α-germanium monoselenide, -1.5% uniaxial strain parallel to [001]; rev-vdW-DF2; longest distance from Ge to its first shell of neighbours 2.621 Å; mean transverse strain 0.492 %
ScBN2 (space group Cm), +2.4% biaxial strain in (100), no Poisson relaxation; MACE-MPA-0 (machine-learned potential); energy relative to the unstrained cell 17.04 meV/atom; mean in-plane stress, positive in tension 9.969 GPa
PbF2 (lead difluoride) (space group Fm-3m); GGA-PBE; volume 18 Å³/atom [experimental value: volume 18.02 Å³/atom (diffraction)]
SnPbGe2 (space group Pmn21), under biaxial strain of -1% in the (001) plane; GGA-PBE; volume 32 Å³/atom
LiAg2 (space group P-3m1); GGA-PBEsol; lowest optical phonon at the zone centre (negative if imaginary) 53.73 cm⁻¹
InAuNiSn (space group P3m1); DFT-LDA; density of states within about 0.2 eV of the Fermi level 0.503 states/eV per atom; mean Fermi velocity 7.607 10⁵ m/s
ordered AlP0.5As0.5 (space group P-4m2); HSE06@PBE; theoretical smallest direct gap 2.124 eV
ordered AlP0.8As0.2 (space group I-4m2); GGA-PBE; density 2.594 g/cm³; mean distance to the nearest neighbour 2.397 Å; lattice constant a 3.925 Å; lattice constant c 27.74 Å; mean distance from the Al site to its 4 nearest neighbours 2.403 Å
CdHgTe2 (space group P3m1), +2% biaxial strain in the (0001) plane; DFT-LDA; volume 35 Å³/atom
Co2Pt2PdNi (space group C2/m), +0.5% biaxial strain in the (001) plane; WC; density of states within about 0.2 eV of the Fermi level 1.107 states/eV per atom; spin polarisation near the Fermi level -59.01 %; largest spin moment on one atom 1.968 μB
HfZr3Cr2N6 (space group P-3m1); WC; density of states within about 0.4 eV of the Fermi level 0.388 states/eV per atom; spin polarisation near the Fermi level 25.76 %; largest spin moment on one atom 2.179 μB
AlB4N4P (space group Cm), at 7.5 GPa; rev-vdW-DF2 (remark: doubtful: the gap is so narrow that the bands may be crossed or inverted); theoretical smallest direct gap 0.985 eV
NaOH (caustic soda) (space group P4/nmm); GGA-PBE (remark: doubtful); lattice constant c 4.667 Å
FeAlNAs (space group P3m1); PET-OMat-S (machine-learned potential) (remark: not the ground state; without LO-TO splitting); highest zone-center phonon 649 cm-1
orthorhombic SiSe2 (space group Ibam), +1.5% biaxial strain in the (001) plane; rev-vdW-DF2 (remark: without LO-TO splitting); highest zone-center phonon 485 cm-1 [experimental value: unstrained SiSe2 (bulk chain structure of edge-sharing tetrahedra, Ibam): highest zone-centre phonon 515 cm⁻¹ (Raman)]
Sb2CuSn (space group Fm-3m); GGA-PBEsol; density 7.788 g/cm³; mean distance to the nearest neighbour 3.089 Å; lattice constant a 7.134 Å; mean distance from the Sb site to its 8 nearest neighbours 3.089 Å